Calculated properties

double perovskite Cs2NaFeCl6 in Fm-3m
functional: MS2
formation energy: -1.66 eV/atom

BaMn2P2 in I4/mmm, tetragonal
functional: r2SCAN+D3
longitudinal speed of sound: 4.70 km/s
transverse speed of sound: 2.80 km/s
Debye temperature: 334 K
expt.: Debye temperature 348 K (ThCr2Si2-type tetragonal, single crystal, calorimetric, low-temperature heat capacity)

C15 TaCo2 in Fd-3m
functional: MACE-MPA-0 (a learned potential that was trained on PBE), at its own relaxed structure and not DFT's
volume: 12.8 Å³/atom
expt.: volume 12.59 Å³/atom (diffraction)

rock-salt TmAs in Fm-3m, cubic
functional: r²SCAN
lattice constant a: 5.716 Å
expt.: a = 5.711 Å (NaCl type)

monoclinic Li2ZrO3
functional: HSE06+D3
computed band gap: 5.55 eV
expt.: smallest direct gap 5.5 eV (powder, UV-vis diffuse reflectance)

lacunar spinel GaNb4S8
functional: HSE06
volume: 19.1 Å³/atom
expt.: volume 19.15 Å³/atom (50 K, diffraction)

tetragonal USi2
functional: GGA-PBE
formation energy: -0.35 eV/atom
expt.: formation enthalpy -131 kJ/mol (direct-reaction calorimetry)

α-SnO in P4/nmm, tetragonal
functional: LDA
volume: 16.5 Å³/atom
expt.: volume 17.46 Å³/atom (diffraction)

beta-tungsten oxide (W10O29)
functional: r²SCAN
cohesive energy: 6.45 eV per atom

willemite-type Zn2GeO4
functional: AM05
volume: 13.4 Å³/atom
expt.: volume 13.41 Å³/atom (diffraction)

1T-ZrS2, using the r2SCAN-rVV10 relaxed structure
functional: HSE06 with spin-orbit coupling
computed least direct gap: 2.37 eV

CuAu-I-type MnPt
functional: rev-vdW-DF2
remark: in its own antiferromagnetic order
magnetic moment: 0.00 μB/atom